Simulation summary

| Formula | Space group | System | Functional | Volume [Å³ per atom] | expt. |
|---|---|---|---|---|---|
| SiC | P6̄m2 | - | r2SCAN | 11 | SiC (R3m): volume = 10.36 Å³/atom (diffraction) |
| Al₄AsP₃ | P4̄3m | - | PET-OMAD-S (machine-learned potential) | 21 | - |
| GaSb-I | - | (001) plane strained biaxially by +2% | PET-MAD-S 1.6 (machine-learned potential) | 30 | - |
| Ru₃Cu | P6̄m2 | - | PBEsol | 13 | - |